Li₆CoCl₈ (space group Fm3̄m, #225); r2SCAN+U; atomic volume: 18 Å³ per atom [observed: volume 17.99 Å³/atom (diffraction)]
LaCd₃Bi₃ (space group R3m, #160); DFT (r2SCAN); mass density: 7.75 g/cc; energy relative to competing phases: 47 meV atom⁻¹; cohesive energy: 2.34 eV atom⁻¹; Fermi-level density of states: 0.03 per eV per atom
LiMnCoAs (space group F-43m); DFT (r2SCAN); magnetization M: 1.0 μB/atom
Mn4Rh3Te4 (space group P-43m); DFT (r2SCAN); E_f: -0.4 eV atom⁻¹
ZrCo₆Ge₆ (space group P6/mmm, #191); DFT (PBE); atomic volume: 13 Å³ per atom [observed: volume 13.32 Å³/atom (diffraction)]
aluminum orthophosphate (AlPO₄) (space group P2₁, #4); hybrid DFT (HSE06); calculated minimum direct energy gap: 7.43 eV
LaSn (space group Pnma, #62); DFT (PBE); mass density: 6.63 g/cc; energy relative to competing phases: 8 meV atom⁻¹; cohesive energy: 4.50 eV atom⁻¹; Fermi-level density of states: 0.78 per eV per atom
In2TeS (space group Cm); r2SCAN+rVV10; rigidity modulus: 12.7 GPa; elastic modulus (E): 32.3 GPa
ZnMn₂(BO₃)₂ (space group P2₁2₁2, #18); r2SCAN+U; atomic volume: 10 Å³ per atom
erbium trichloride (ErCl₃) (space group P6₃/mcm, #193); hybrid DFT (HSE06) (remark: 4f levels left out); calculated minimum direct energy gap: 4.83 eV
AlThSbO6 (space group P312); DFT (r2SCAN); mass density: 7.00 g/cc; cohesive energy: 6.15 eV atom⁻¹
SeO₃Cl₂ (space group Cm, #8); hybrid DFT (HSE06); calculated bandgap: 4.2 eV
Rb₂ScInF₆ (space group Fm3̄m, #225); DFT (r2SCAN); mass density: 3.83 g/cc; cohesive energy: 4.57 eV atom⁻¹
Ni₂TaTe₂S (space group P2₁/m, #11); r2SCAN+rVV10; magnetization M: 0.0 μB/atom
MoGa2 (space group Cmcm); a learned potential, on a structure that the potential relaxed and DFT didn't; V_MLIP (MLIP-relaxed geometry, not DFT-relaxed): 15.03 Å³ per atom; MLFF formation energy E_form of the MLFF-optimised structure without DFT re-optimisation: -0.212 eV atom⁻¹; machine-learned force field energy above the hull of competing phases (MLFF-optimised geometry, not optimised by DFT): -16 meV atom⁻¹
LiBaNbS₄ (space group I4̄, #82); DFT (PBE); atomic volume: 28 Å³ per atom
Cs₂RbYF₆ (space group Fm3̄m, #225); DFT (PBE); atomic volume: 24 Å³ per atom [observed: volume 22.29 Å³/atom (diffraction)]
MnCr₃N₄ (space group P6̄m2, #187); DFT (PBE); E_f: -0.4 eV atom⁻¹
Na₅LiBi₃ (space group C2, #5); DFT (r2SCAN); calculated bandgap: 0.0 eV
DyMg₇ (space group R3̄m, #166), without spin polarization; DFT (PBE); rigidity modulus: 12 GPa; elastic modulus (E): 33 GPa
Lu₃AgAu₂In₃ (space group P6̄2m, #189); DFT (r2SCAN); mass density: 11.59 g/cc; energy relative to competing phases: -16 meV atom⁻¹; cohesive energy: 4.01 eV atom⁻¹; Fermi-level density of states: 0.27 per eV per atom
Hf₂Ta₃C₅ (space group I4/mmm, #139); DFT (r2SCAN); bulk modulus K: 302 GPa
GdPt (space group Fm-3m); DFT (PBE); E_f: -1.1 eV atom⁻¹ [observed: GdPt (phase not stated): formation enthalpy -218.6 kJ/mol (298 K, high temperature calorimetry)]
Fe8Ge (space group R-3); DFT (r2SCAN); magnetization M: 2.3 μB/atom